First-principles data

Task: estimate the SCAN result for orthorhombic MnO2 (Pnnm) (biaxially strained by +1.5% in the (001) plane).
Answer: highest spin magnetic moment among all atomic sites 2.594 Bohr magnetons
Measurements on unstrained MnO2 (rutile, P42/mnm) find an ordered moment of 2.34 μB (for Mn, neutron scattering).

Q: What does B3PW91 give for tetragonal Cl5Rb2Tl (I4mm) (lattice parameters set to Cs2TlCl5 values)?
A: The onset of the high-absorption region (α ≥ 10/μm) is 4.392 eV, the R at 589 nm is 6.157 %, the optical constant n at 589 nm is 1.660, the optical constant k at λ = 589 nm is 0.000, the optical constant n at 193 nm is 2.168 and the optical constant k at λ = 193 nm is 0.643.

Task: estimate the hybrid DFT (HSE06) result for trigonal Fe2O9SnSr3 (P-3m1).
Answer: calculated band gap 0.00 eV

Q: What does TASK give for rhombohedral BiCuSSi (R3m)?
A: The CBM effective mass is 0.21 m₀.

Q: What does hybrid DFT (HSE06) give for hexagonal C2CdSiTi4 (P-6m2)?
A: The calculated band gap is 0.00 eV.

Q: What does DFT-LDA give for ScPd2Ga (Cmcm)?
A: The D(E) averaged from about 0.2 eV below to about 0.2 eV above EF is 0.482 states/eV per atom.

Task: estimate the vdW-DF-cx result for YCrB4 (Cmmm).
Answer: D(E) averaged from about 0.4 eV below to about 0.4 eV above EF 0.215 states/eV per atom

Task: estimate the DFT-LDA result for cubic Ba2CoO6Ru (Fm-3m) (remark: doubtful: it includes the strain energy of another functional's geometry).
Answer: E_f -2.22 eV per atom

Task: estimate the hybrid DFT (HSE06) result for Ir3Se2Te4 (C2/m) (+1.5% uniaxial strain along [100], other dimensions held).
Answer: calculated band gap 0.00 eV

Q: What does DFT (PBEsol) give for monoclinic Co7Fe2Pd3 (Cm)?
A: The net magnetic moment μ is 1.51 μB per atom.

Task: estimate the rMS-RPBEl result for monoclinic Cl4H2Si2 (P2_1/c) (remark: doubtful: it includes the strain energy of another functional's geometry).
Answer: E_f -0.69 eV per atom

Task: estimate the DFT (r2SCAN) result for Ti4NiAl5 (P4/mmm).
Answer: cell volume per atom 15.2 Å^3/atom

Q: What does hybrid DFT (HSE06) give for rhombohedral Al3C4Mo (R-3m) (lattice parameters set to Ti3MoC4 values)?
A: The calculated band gap is 0.00 eV.

Q: What does MS1 give for rhombohedral PrRbSe2 (R-3m)?
A: The net magnetic moment μ is 0.50 μB per atom.

Q: What does HISS give for tetragonal AlCoSc2 (P4/mmm) (lattice parameters set to Sc2CoIn values)?
A: The net magnetic moment μ is 0.27 μB per atom.

Q: What does PET-OMat-S (machine-learned potential) give for Fe2PdPtTe8 (C2/m) (-1% biaxial strain in the (001) plane)?
A: The cell volume per atom is 24.2 Å^3/atom.

Task: estimate the DFT (PBEsol) result for orthorhombic La3MgO (Pmmm).
Answer: Debye temperature from elastic wave velocities 233.6 K

Q: What does PET-MAD-S 1.6 (machine-learned potential) give for hexagonal Al2GaLa2Sn (P-6m2) (remark: without LO-TO splitting)?
A: The highest-frequency Γ mode without LO–TO splitting is 332 1/cm.

Task: estimate the SCAN+rVV10 result for rhombohedral CuF6Tc (R-3).
Answer: calculated band gap 0.00 eV

Task: estimate the DFT (r2SCAN) result for MoCo3Si4 (R3).
Answer: cell volume per atom 11.8 Å^3/atom

Q: What does DFT (PBEsol) give for tetragonal Pt2TaV (P4/mmm) (lattice parameters set to VCrPt2 values)?
A: The average nearest-neighbor distance is 2.623 Å and the mean distance d_avg of the 12 nearest atoms from the Ta site is 2.715 Å.

Task: estimate the DFT-LDA result for cubic Au3Cr (Pm-3m) (biaxially strained by -1% in the (001) plane).
Answer: D(E) averaged from about 0.2 eV below to about 0.2 eV above EF 0.514 states/eV per atom, ⟨vF⟩ 4.542 10⁵ m/s, spin polarisation of the electronic states near the Fermi level 4.17 %, highest spin magnetic moment among all atomic sites 3.723 Bohr magnetons, K_MCA (> 0 for an easy axis) 0.743 MJ/m³ and orbital magnetic moment of the most magnetic element -0.015 Bohr magnetons

Q: What does hybrid DFT (HSE06) give for HgCoC4N4Se4 (I-4) (remark: doubtful: the k-points may have missed a band edge, or a crossing of bands)?
A: The calculated band gap is 3.22 eV.

Q: What does WC give for LiCuBi2O2S2 (P-4m2) (remark: doubtful)?
A: The reciprocal of the direction-averaged inverse hole effective mass is 0.913 m₀.